trigonal ordered Ga0.5Al0.5N (space group P3m1), -1% uniaxial strain parallel to [1-100] / DFT-PBEsol / atomic volume 11 Å3/atom
tetragonal ordered ZrGe0.5Si0.5O4 (space group I-4), -3.6% uniaxial strain parallel to [001] / DFT-PBEsol / atomic volume 10 Å3/atom
orthorhombic TiTa2NbO8 (space group Cmmm) / DFT-PBEsol / atomic volume 11 Å3/atom
LiCuHf4S8 (space group F-43m) / DFT-PBE / atomic volume 20 Å3/atom
cubic Cu (space group Im-3m) / EAM (force field) / atomic volume 12 Å3/atom [experiment: Cu (Fm-3m): volume = 11.60 Å³/atom (diffraction)]
Pb2InNbO6 (space group P4/mmm) / MACE-MPA-0 (machine-learned potential) / atomic volume 14 Å3/atom
ε-GaSe, +1.2% uniaxial strain parallel to [11-20] / PBE+D3(BJ) / atomic volume 25 Å3/atom [experiment: unstrained GaSe (P-6m2): volume = 24.14 Å³/atom (diffraction)]
AgSbTe2 (space group P42/mmc) / MACE-MPA-0 (machine-learned potential) / atomic volume 29 Å3/atom [experiment: AgSbTe2 (P4/mmm): volume = 27.91 Å³/atom (293 K, diffraction)]
orthorhombic ordered Cd0.5Mg0.5S0.5Se0.5 (space group Pmm2) / r2SCAN+rVV10 / atomic volume 25 Å3/atom
Ti2TaWCo8 (space group P3m1) / EAM (force field) / atomic volume 13 Å3/atom
orthorhombic WVN2 (space group Pmma) / DFT-PBE / atomic volume 9 Å3/atom
Sr2OSe (space group R-3m) / DFT-PBE / atomic volume 24 Å3/atom
orthorhombic Hf2TiO6 (space group Immm), at a pressure of 4 GPa / MACE-MPA-0 (machine-learned potential) / atomic volume 10 Å3/atom
cubic Ba2Ta2O7 (space group Fd-3m) / DFT-PBE / atomic volume 15 Å3/atom
trigonal GaB2PAs2 (space group P3m1) / r2SCAN+D3(BJ) / atomic volume 16 Å3/atom
MgSnO2 (space group P4mm), at 2 GPa / PBE+D3(BJ) / atomic volume 16 Å3/atom